DFT results

reaction ScCl$_3$(OH$_2$)(g) → ScCl$_2$(OH$_2$)(g) + Cl(g) by ωB97M-V//ωB97X-D3(BJ) (remark: not checked against measurements) -> bond strength (BDE, 0 K) 5.13 eV
ZnF$_2$(110), reaction ZnBr2* → Zn vacancy + ZnBr2(g) at a top Zn atom (originally bonded to 5 F), cell area 1.65 nm² by rev-vdW-DF2//r2SCAN+rVV10 (remark: not checked against measurements) -> ΔE$_{des}$ of the etch product 2.31 eV
gas-phase ion-pair formation e⁻ + NiPr2 → NiPr⁺ (rearranged) + iPr⁻ + e⁻, parent molecule: diisopropylaminyl radical by ωB97M-V//ωB97X-D3(BJ) (remark: not checked against measurements) -> E$_{th}$ (thermochemical, 0 K) 9.75 eV
non-crystalline InGaZnO$_4$ formed by cooling at 3 kelvin per picosecond, O atom (bonded to 2 In and 2 Ga; 3.04 Å from the defect) at interstitial H (charge -1; as H on metal; nearest metals Ga at 1.6 Å, Zn at 1.8 Å, Zn at 2.5 Å, Ga at 2.6 Å and Zn at 2.7 Å) by HSE06 on r2SCAN geometries (remark: such values missed their lab check; a learned potential made the glass; usually not the lowest form at this charge; the sign means little, as η is near 1) -> ¹⁷O quadrupole coupling C_Q (eQV_zz/h) -4.58 MHz
atomic Cl adsorbed on bare C54-TiSi2(001), at an adsorbate coverage of 0.64 per square nanometre by rev-vdW-DF2 (remark: not checked against measurements; the clean slab may have lower forms; the thin slab distorts; the surface is metastable, as it has a lower form; a bond of the surface opens) -> electronic adsorption energy ΔE$_{ads}$, exothermic negative -4.25 eV, adsorption energy referenced to half a gas-phase Cl$_2$ molecule -2.84 eV
Ni-substituted polar orthorhombic HfO$_2$ with Ni on 9.38% of cation sites and 4.69% of the O sites vacant to compensate it, cell relaxed to zero stress, single Hf$_{29}$Ni$_3$O$_{61}$ SQS, lowest-energy polarization inversion path found with no imposed uniformity, 32 f.u. by r2SCAN+rVV10 -> transition-state volume per cation 32.86 Å3, computed VBM–CBM gap (at the transition state) 1.47 eV
cubic Ti$_4$P$_3$ (I$\bar{4}$3d) by DFT-r2SCAN -> lattice parameter along the a axis 7.412 Å; vs measured: a = 7.43 Å (diffraction)
the Al vacancy on Al-terminated C15 Al2Lu(111), ideal cut, lowest-energy termination by PBEsol + transition-state theory with r2SCAN vibrations (remark: the same calculation in r2SCAN missed its lab check on pure metals' adatoms) -> lg D$_{defect}$ (D in cm²/s, 300 °C) -7.5, base-10 logarithm of the surface mass-transport coefficient δD in cm³ s⁻¹ at 100 °C, stoichiometric material -31.3, base-10 logarithm of the surface mass-transport coefficient δD in cm³ s⁻¹ at 300 °C, stoichiometric material -23.4, base-10 logarithm of the surface mass-transport coefficient δD in cm³ s⁻¹ at 400 °C, stoichiometric material -21.3
the Σ83 (119)[1-10] symmetric tilt grain boundary in fcc Ag by RPBE (remark: the same calculation in r2SCAN missed its lab check; a lower structure may exist; may depend on the cell's size) -> σ$_{GB}$ (grain boundary energy) 0.336 J m-2
α-cristobalite SiO2(101) with 4.9 F per nm², Si atom (bonded to N and 3 C) of intact adsorbed SiMe3(NMe2), coverage 0.61 per nm² by r2SCAN on r2SCAN+rVV10 geometries -> initial-state Bader charge of Si (no core hole) 2.82 e, Bader charge of Si with the core hole (hole charge included) 2.01 e, adsorbate's uptake of Bader electrons in response to core ionisation (overstates the charge transfer) 0.08
gaseous GeH(py), name: hydrido(pyridine)germanium by ωB97M-V//ωB97X-D3(BJ) (remark: not checked against measurements; spin-contaminated) -> adiabatic electron affinity (AEA) 0.69 eV
bare α-Al$_2$O$_3$ (0001) substrate, Cl atom (bonded to Al of the surface) of reacted GeCl4 (split into Cl3Ge (on Al and O) and Cl (on Al)), surface concentration Γ = 0.73 nm⁻² by PBEsol ΔSCF on r2SCAN+rVV10 geometries (remark: its lab check passed, but had no case like this; other products may be lower) -> Cl 2p3/2 core-level binding energy (CLBE, from the surface's pre-adsorption vacuum level, aligned to one measured peak) 202.94 eV
amorphous HfO$_2$ surface bearing 6.7 OH groups per nm², reaction PH3 → PH2* + H* (with the H going to the surface's O), supercell area of 1.19 nm² by rev-vdW-DF2//r2SCAN+rVV10 (remark: r2SCAN+rVV10 missed its lab check on barriers; one patch of a glass that a learned potential made; other bonds change too) -> activation barrier relative to the adsorbed state 0.86 eV, energy of the transition state with respect to the separated reactants 0.36 eV
amorphous indium-zinc oxide (2:1 In:Zn), O atom (bonded to 3 In and 1 Zn; 3.14 Å from the defect) at interstitial H (charge +1; as a hydroxyl; nearest metals In at 2.4 Å, In at 2.7 Å, In at 2.8 Å, In at 2.9 Å and In at 3.3 Å) by HSE06 on r2SCAN geometries (remark: such values missed their lab check; a learned potential made the glass) -> ¹⁷O quadrupole coupling C_Q (eQV_zz/h) -3.51 MHz
gas-phase reaction HfCpF3 → HfCpF2 + F by a collision-limit estimate on ωB97M-V//PBE0-D3(BJ) (remark: not checked against measurements) -> upper limit of log10 k∞ (k∞ in s⁻¹) at 200 °C -53.2, upper limit of log10 k∞ (k∞ in s⁻¹) at 300 °C -40.8, upper limit of log10 k∞ (k∞ in s⁻¹) at 400 °C -32.0
bare Mo(110) vs. AlN(0001), surface Al atoms ¾ NH$_2$-capped and ¼ NH$_3$-capped, initial uptake of MoF6 with no inhibitor, precursor pressure of 10 Pa by transition-state theory on rev-vdW-DF2//r2SCAN+rVV10 (no better than guessing on published processes) (remark: this method missed its lab check on sticking probabilities; first steps on ideal surfaces, not a film's selectivity; this approach missed its lab check on selectivity; uptake on AlN may be too low; uptake on Mo(110) may be too high) -> log10 uptake rate on Mo(110) minus log10 uptake rate on AlN at 250 °C 7.5, log10 uptake rate on Mo(110) minus log10 uptake rate on AlN at 400 °C 6.9, log10 uptake rate on Mo(110) minus log10 uptake rate on AlN at 550 °C 6.4
zinc blende Al$_{0.67}$Sc$_{0.33}$N with O on 12.5% of the anion sites and compensating vacancies on 4.17% of the cation sites, unstressed, disorder represented by a single Al$_{30}$Sc$_{16}$N$_{42}$O$_6$ quasirandom cell by DFT-r2SCAN (remark: not checked against measurements) -> energy relative to the wurtzite phase 106.3 meV per formula unit
tetragonal BaTiO3 (P4mm), Mg on Ba's site by r2SCAN with HSE06 band edges (remark: the perfect host is probably unstable at 0 K; the carriers may be the host's own; a charge may not be stable; a further charge may be stable) -> highest stable charge state 2 e
formation of CH* and O* from HCO* on the Co/Si-terminated CoSi(100) slab at an initial coverage of 13.7 Si* per nm², A = 1.17 nm² by r2SCAN+rVV10//rev-vdW-DF2 (remark: the same calculation in rev-vdW-DF2 missed its lab check on clean surfaces' barriers; the barrier may be far too high, as the path may not begin at the reactant's lowest pose; the slab's lower magnetic state isn't used) -> reverse activation barrier from the separately adsorbed products 2.74 eV
lone silver atom on a free-standing one-layer 1H-MoS$_2$ membrane with one vacant S column (two S atoms missing) by rev-vdW-DF2 on r2SCAN+rVV10 geometries (remark: the same calculation in r2SCAN+rVV10 missed its lab check) -> E$_{bind}$ at the most favourable binding site, free-atom reference, positive when bound 2.13 eV, penetration transition-state energy vs. free atom 2.08 eV, energy at the global minimum site vs. adatom on the pristine sheet -1.42 eV, ΔE$_{TS}$ for passing through the sheet (ref. adatom on pristine sheet) 2.79 eV
cyclo[C(CHC)CH(O)CHCHCHCH]* + O* → cyclo[C(CHC)CH(O)CHCCHCH]* + OH* on Ru(10$\bar{1}$1) by harmonic transition-state theory on rev-vdW-DF2 (remark: this method missed its lab check on barriers) -> log10 of the forward reaction rate per site in s⁻¹ at unit coverages and 200 °C -1.3, log10 of the forward reaction rate per site in s⁻¹ at unit coverages and 300 °C 1.3, log10 of the forward reaction rate per site in s⁻¹ at unit coverages and 400 °C 3.0, log10 of the reverse rate constant in s⁻¹ at 300 °C, per site at unit coverages 5.5
isolated neutral Xe–Ba diatomic system, pair energy minus the sum of the isolated-atom energies, lowest state found by scalar-relativistic PBE0 (remark: not checked against measurements) -> interatomic potential energy U(r) at r = 0.8 Å 819.5 eV, interatomic potential energy U(r) at r = 0.9 Å 533.5 eV, interatomic potential energy U(r) at r = 1 Å 356.9 eV, interatomic potential energy U(r) at r = 1.1 Å 247.9 eV, interatomic potential energy U(r) at r = 1.2 Å 177.1 eV, interatomic potential energy U(r) at r = 1.3 Å 128.9 eV
clean Cu(111) single-crystal surface, ordered monolayer of the carboxylic acid C5H10O2 (R-COOH → RCOO* + ½ H2, R = butyl) by BEEF-vdW on rev-vdW-DF2 geometries (remark: this kind of calculation missed its lab check) -> grafting density σ with minimum energy per molecule (σ = 3.64, 4.55 or 5.21) 4.55 molecules/nm²
β-Si3N4 (P63/m), Y on Si's site, in its lowest form at each charge by DFT-HSE06 (remark: not checked against measurements) -> Ω$_{rel}$ at q = 0 17.3 Å3